HSE06 hybrid DFT gives TlAtF₆ (space group Cmme, #67) a calculated band gap Eg of 4.4 eV.
r2SCAN meta-GGA predicts that Cu₃Fe₅S₈ (space group Pmc2₁, #26) has a calculated band gap Eg of 0.7 eV.
HSE06 hybrid DFT gives Rb2PbMgBr6 (space group C2/m) a calculated band gap Eg of 4.2 eV.
HSE06 hybrid DFT gives Ba12Ho7AlO24 (space group P-1) (remark: 4f levels left out) a calculated band gap Eg of 4.8 eV.
HSE06 hybrid DFT gives NaAgZn₂F₆ (space group Fm-3m, #225) a calculated band gap Eg of 4.5 eV.
r²SCANh gives delafossite copper(I) ferrite a calculated band gap Eg of 1.6 eV. Experiment gives it a band gap of 1.15 eV (optical).
HSEsol gives Na₂PtS₂ (space group Cmc2₁, #36) a calculated band gap Eg of 2.2 eV.
r2SCAN meta-GGA gives TiZn (space group P4/mmm) a calculated band gap Eg of 0.0 eV.
r2SCAN meta-GGA gives Ac3Pt5Si (space group P-62m) a calculated band gap Eg of 0.0 eV.
r2SCAN meta-GGA gives hexagonal Laves phase YbOs₂ a calculated band gap Eg of 0.0 eV.
r2SCAN meta-GGA predicts that Ca₄Pd₃Si₁₃ (space group P4mm, #99) has a calculated band gap Eg of 0.0 eV.
r2SCAN meta-GGA gives SrHg₂InTe₄ (space group P222, #16) a calculated band gap Eg of 1.1 eV.